Calculated properties

LDA predicts that tetragonal InGa₂PAs₂ in #119 has a volume of 23.0 Å³/atom.
r²SCAN gives Zr2Si in I4/mcm a volume of 19.4 Å³/atom. As measured, Zr2Si (I4/mcm) has a volume of 19.29 Å³/atom (diffraction).
GGA-PBEsol predicts that trigonal WMoBSi in #156 has a calculated band gap of 0.00 eV.
GGA-PBEsol gives rock-salt SnTe a lattice constant a of 6.286 Å, a density of 6.586 g/cm³, a mean distance to the nearest neighbour of 3.143 Å, a shortest distance from Sn to its first shell of neighbours of 3.143 Å and a longest distance from Sn to its first shell of neighbours of 3.143 Å. Experimentally, it has a = 6.313 Å (300 K) and a density of 6.478 g/cm³.